{"formula": "ScMo2Al4", "sg": "I4/mmm, no. 139", "xc": "hybrid DFT (HSE06)", "remark": "without LO-TO splitting", "highest zone-center phonon frequency [cm⁻¹]": 434}
{"formula": "Ag2HgGeS4", "sg": "I-42m, no. 121", "xc": "mBEEF", "calculated smallest direct gap [eV]": 0.675}
{"formula": "Mg2CdCuS4", "sg": "R3m, no. 160", "xc": "hybrid DFT (HSE06)", "formation energy [eV per atom]": -0.87}
{"formula": "MgCd5Te6", "sg": "R3, no. 146", "xc": "hybrid DFT (HSE06)", "calculated smallest direct gap [eV]": 1.821}
{"formula": "TaTiVN3", "sg": "P3, no. 143", "xc": "vdW-DF-cx", "remark": "doubtful: it includes the strain energy of another functional's geometry", "formation energy [eV per atom]": -1.39}
{"formula": "strontium hexafluorozirconate (SrZrF6)", "sg": "Fm-3m, no. 225", "xc": "DFT (r2SCAN)", "remark": "without LO-TO splitting", "highest zone-center phonon frequency [cm⁻¹]": 617}
{"formula": "BaB2HfO6", "sg": "R-3, no. 148", "case": "uniaxial [11-20] strain of +2%", "xc": "DFT (r2SCAN)", "lowest optical phonon at the zone centre (negative if imaginary) [cm⁻¹]": 76.53}
{"formula": "BaGa2Sn3", "sg": "P6/mmm", "xc": "DFT (r2SCAN)", "volume [Å³ per atom]": 28.2}
{"formula": "CuZnIn", "sg": "F-43m", "xc": "PET-OMAD-S (machine-learned potential)", "lowest optical phonon at the zone centre (negative if imaginary) [cm⁻¹]": 127.2}
{"formula": "thortveitite-type scandium pyrogermanate", "case": "(100)-plane biaxial strain: +1.5%", "xc": "MS1", "volume [Å³ per atom]": 12.9}
{"formula": "gallium (Ga)", "sg": "R-3m, no. 166", "case": "under 2 GPa", "xc": "MS-PBEl", "density of states within about 0.4 eV of the Fermi level [states/eV per atom]": 0.257}
{"formula": "MgTe", "sg": "F-43m", "case": "-1% uniaxial strain along [001]", "xc": "evGW@r²SCAN", "calculated band gap [eV]": 4.40, "expt.": "unstrained MgTe (F-43m): band gap 3.6 eV"}
{"formula": "hafnium triselenide (HfSe3)", "sg": "P21/m, no. 11", "xc": "HSE06+D3(BJ)", "volume [Å³ per atom]": 22.3}
{"formula": "K2PdO2", "sg": "Cmc21, no. 36", "xc": "DFT (r2SCAN)", "remark": "without LO-TO splitting", "highest zone-center phonon frequency [cm⁻¹]": 533}
{"formula": "gallium oxide (Ga2O3)", "sg": "Pbcn, no. 60", "case": "(100)-plane biaxial strain: +1%", "xc": "PET-OMat-S+D3(BJ) (machine-learned potential)", "energy relative to the unstrained cell [meV/atom]": 1.836, "mean in-plane stress, positive in tension [GPa]": 2.991}
{"formula": "Cd3HgSTe3", "sg": "Pm, no. 6", "xc": "DFT-PBEsol", "remark": "without LO-TO splitting", "highest zone-center phonon frequency [cm⁻¹]": 246}
{"formula": "Mg2SnS3O", "sg": "Cm, no. 8", "xc": "hybrid DFT (HSE06)", "volume [Å³ per atom]": 21.4}
{"formula": "orthorhombic nickel monosilicide", "sg": "Pnma, no. 62", "case": "uniaxial [001] strain of -1%", "xc": "DFT-PBEsol", "resistivity at 300 K [μΩ cm]": 8.5, "expt.": "unstrained NiSi (Pnma): resistivity 14 μΩ cm"}
{"formula": "CuAgB2S2Se2", "sg": "C2", "xc": "DFT (r2SCAN)", "shortest distance from B to its first shell of neighbours [Å]": 1.934, "longest distance from B to its first shell of neighbours [Å]": 2.110}
{"formula": "AgLaTe2", "sg": "R-3m, no. 166", "xc": "rev-vdW-DF2", "hole mass (harmonic mean over directions) [m_e]": 0.493}
{"formula": "Si2S3O", "sg": "C2", "xc": "DFT (r2SCAN)", "static dielectric constant": 6.3}
{"formula": "TaCoCuAl", "sg": "F-43m", "xc": "hybrid DFT (HSE06)", "calculated band gap [eV]": 0.44}
{"formula": "Ca2MgAsSb", "sg": "Cmc21, no. 36", "case": "under 4 GPa", "xc": "DFT-PBEsol", "calculated smallest direct gap [eV]": 0.853}
{"formula": "NbZr2", "sg": "P6/mmm, no. 191", "xc": "SOGGA", "volume [Å³ per atom]": 20.1}
{"formula": "Nb2SiP", "sg": "P4mm, no. 99", "xc": "r²SCAN-L", "volume [Å³ per atom]": 16.0}
{"formula": "AgAlSe2O8", "sg": "C2/m", "xc": "SevenNet-0 (machine-learned potential)", "shear modulus (Hill average) [GPa]": 21.22, "Young's modulus (Hill average) [GPa]": 53.05, "Poisson's ratio (Hill average)": 0.250, "longitudinal speed of sound in a polycrystal [km/s]": 3.947, "transverse speed of sound in a polycrystal [km/s]": 2.278, "elastic Debye temperature [K]": 310.6}
{"formula": "In3GaAlP5", "sg": "Cm, no. 8", "case": "under 2 GPa", "xc": "DFT (r2SCAN)", "longest distance from P to its first shell of neighbours [Å]": 2.547, "change in volume [%]": -2.471}
{"formula": "SrPt3Ga2", "sg": "P6/mmm, no. 191", "xc": "PET-OMAD-S (machine-learned potential)", "remark": "without LO-TO splitting", "highest zone-center phonon frequency [cm⁻¹]": 238}
{"formula": "KRbLi2Cd2O4", "sg": "Cm, no. 8", "xc": "DFT (r2SCAN)", "density [g/cm³]": 4.719, "mean distance to the nearest neighbour [Å]": 2.247, "lattice constant a [Å]": 15.32, "lattice constant b [Å]": 3.513, "lattice constant c [Å]": 6.084, "β of the conventional cell [°]": 113.4}
{"formula": "Ti4C2PSe", "sg": "P-6m2, no. 187", "xc": "DFT-PBEsol", "lowest optical phonon at the zone centre (negative if imaginary) [cm⁻¹]": 151.5, "resistivity from phonons at 300 K (in the basal plane) [μΩ cm]": 21.46, "resistivity from phonons at 300 K (along c) [μΩ cm]": 41.24, "electron-phonon coupling constant λ": 0.288, "electrons' mean free path at 300 K [nm]": 7.072}
{"formula": "ReSn2S2Se4", "sg": "P3m1", "xc": "rVV10", "elastic constant C33 [GPa]": 36.23, "elastic constant C44 [GPa]": 8.50, "Poisson's ratio (Hill average)": 0.281}
{"formula": "Sn2Cd3SeTe4", "sg": "R-3m, no. 166", "case": "lattice fixed to that of Sn2Ge3SeTe4", "xc": "r²SCAN+rVV10", "remark": "without LO-TO splitting", "highest zone-center phonon frequency [cm⁻¹]": 145}